Calculated properties

When Mg2Be3Se4Te (Imm2) is calculated with hybrid DFT (HSE06), the calculated bandgap is 2.3 eV.
We ran HSE06+D3 on C10H12As2O4 (P-1) and found that its calculated bandgap is 5.0 eV.
We ran MACE-MPA-0 (machine-learned potential) on PuPb (Cmmm) and found that its cell volume per atom is 28 Å3/atom.
We ran DFT (LDA) on Ag2HgSnS2Se2 (Fmm2) (remark: doubtful) and found that its optical constant k at λ = 589 nm is 0.998.
We ran hybrid DFT (HSE06) on CaCu2O2 (I41/amd) and found that its calculated smallest direct gap is 2.849 eV.
When LuOs2Ge2 (I4/mmm) is calculated with MACE-MPA-0 (machine-learned potential), the lowest optical-branch frequency at the BZ center (negative for an imaginary mode) is 45.76 cm⁻¹.
We ran DFT (PBEsol) on La3Mn2O7 (I4/mmm) (remark: doubtful; without LO-TO splitting) and found that its highest phonon wavenumber at q = 0 (without LO–TO splitting) is 668 cm⁻¹.
When Pt3FeNi4 (Pmm2) is calculated with MACE-MPA-0 (machine-learned potential), the shear modulus (VRH average) is 80.04 GPa, the modulus of elasticity (Hill average) is 213.6 GPa, the polycrystalline Poisson's ratio ν (Hill average) is 0.334, the aggregate compressional wave velocity VP is 4.807 km/s, the polycrystalline transverse sound velocity is 2.398 km/s and the elastic Debye temperature θD is 340.1 K.
When TaCo3 (I4/mmm) is calculated with EAM (force field), the ΔE relative to R-3m is 7.03 meV per atom.
We ran optB88-vdW on Rb2MgBr2Cl2 (I4/mmm) (using the Cs2MgBr2Cl2 cell parameters) and found that its calculated smallest direct gap is 4.038 eV.
When AgBi (Cmcm) is calculated with optPBE-vdW, the cell volume per atom is 25 Å3/atom.
We ran hybrid DFT (HSE06) on alpha-yttrium disilicate (P-1) (uniaxial strain ε = +0.5% along [001]) and found that its calculated bandgap is 6.5 eV.
When YAg (Cmcm) is calculated with WC, the D(E) averaged from about 0.2 eV below to about 0.2 eV above EF is 0.910 states/eV per atom and the mean Fermi speed is 3.021 10⁵ m/s.
When Ti2Cu3 (I4/mmm) (sheared by +0.75% between the [001] and [100] axes) is calculated with hybrid DFT (HSE06) (remark: doubtful), the strain energy Es is 0.185 meV per atom and the stress in shear is 0.557 GPa.
We ran DFT (LDA) on Ca2ScAuS6 (Fm-3m) (on the lattice of Ba2ScAuS6) and found that its calculated bandgap is 0.0 eV.
When ScRu2P2 (I4/mmm) is calculated with DFT (PBEsol), the cell volume per atom is 14 Å3/atom.
We ran DFT (PBEsol) on Gd3SbO7 (Cmcm) and found that its cell volume per atom is 14 Å3/atom.
When LaCoSiP (P4/nmm) is calculated with hybrid DFT (HSE06) (remark: without LO-TO splitting), the highest phonon wavenumber at q = 0 (without LO–TO splitting) is 469 cm⁻¹.
We ran optB88-vdW on WZnSi2 (I-4m2) (using the WZnAl2 cell parameters) and found that its D(E) averaged from about 0.2 eV below to about 0.2 eV above EF is 0.640 states/eV per atom and its mean Fermi speed is 4.064 10⁵ m/s.
We ran mBEEF on GaCuS2 (R-3m) and found that its hole effective mass mh* harmonically averaged over directions is 0.684 m_e. Measurements on GaCuS2 (I-42d) find a hole mass of 0.69 m_e (single crystal, Hall-effect analysis).
When Sc4Pd4SnPb (P4/mbm) is calculated with MACE-MPA-0 (machine-learned potential), the bulk modulus B0 is 86 GPa.
We ran rVV10 on TiPt3S8 (C2/m) and found that its electron effective mass m* is 0.66 m_e.
We ran DFT (r2SCAN) on Nb3Au2 (I4/mmm) (-1.5% uniaxial strain along [001]) and found that its a-axis lattice constant is 3.417 Å, its c is 15.06 Å, its calculated density is 12.71 g/cc, its mean nearest-neighbour distance is 2.842 Å, its min. Au–1NN distance is 2.840 Å and its maximum first-shell bond length around gold is 3.417 Å. Measurements on unstrained Nb3Au2 (I4/mmm) find a = 3.38, c = 15.18 Å (diffraction).
When CaIn2Bi (P4/mmm) is calculated with DFT (PBEsol) (remark: without LO-TO splitting), the highest phonon wavenumber at q = 0 (without LO–TO splitting) is 174 cm⁻¹.